Computed values

With HSEsol, we obtain for K2SO4 (Pnma) a theoretical band gap of 7.34 eV.

Experimentally, ZnF2 (P42/mnm) has a band gap of 7.0 eV. Calculations on rutile zinc(II) fluoride with optB88-vdW yield a theoretical band gap of 3.56 eV.

In the lab, CaTaO2N (alloy, Pnma) shows a band gap of 2.6 eV. With HISS, we obtain for CaTaO2N (Pmc21) (on the r2SCAN structure) a theoretical band gap of 3.19 eV.

Calculations on almandine (Fe<sub>3</sub>Al<sub>2</sub>Si<sub>3</sub>O<sub>12</sub>) with LDA yield a theoretical band gap of 0.00 eV.

Measurements on Bi2Hg3S2Cl8 (C2/m) find an optical gap of 3.26 eV (at an unstated temperature, by optical measurement). With HSE06, we obtain for Bi<sub>2</sub>Hg<sub>3</sub>S<sub>2</sub>Cl<sub>8</sub> (C2/m) a theoretical band gap of 3.91 eV.

Experiment gives Al2O3 (R-3c) a band gap of 8.8 eV. With B3LYP, we obtain for alpha-aluminum(III) oxide (based on the r2SCAN crystal structure) a theoretical band gap of 8.60 eV.

In the lab, Sb2S3 (Pnma) shows a band gap of 1.7 eV (antimonite). With HSEsol, we obtain for stibnite Sb2S3 (Pnma) a theoretical band gap of 1.76 eV.

As measured, ZnFe2O4 (Fd-3m) has a band gap of 1.9 eV (spinel). With r²SCANh, we obtain for spinel zinc iron oxide (Fd-3m) (after r2SCAN+U structural relaxation) a theoretical band gap of 2.29 eV.

Calculations on berthierite (FeSb<sub>2</sub>S<sub>4</sub>) (Pnma) with optB88-vdW yield a theoretical band gap of 0.23 eV.

In the lab, Bi2Mo3O12 (P21/c) shows a band gap of 2.88 eV. With HSEsol, we obtain for alpha-dibismuth trimolybdenum dodecaoxide a theoretical band gap of 3.71 eV.

In experiments on KBiSe2 (R-3m), the band gap is 1.09 eV (powder, diffuse reflectance). Calculations on α-NaFeO2-type KBiSe<sub>2</sub> (structure relaxed with r2SCAN+rVV10) with PBE0 yield a theoretical band gap of 2.36 eV.

Measurements on CdTeO3 (phase not stated) find a band gap of 3.9 eV (direct). With r²SCAN0, we obtain for beta-cadmium tellurite a theoretical band gap of 4.91 eV.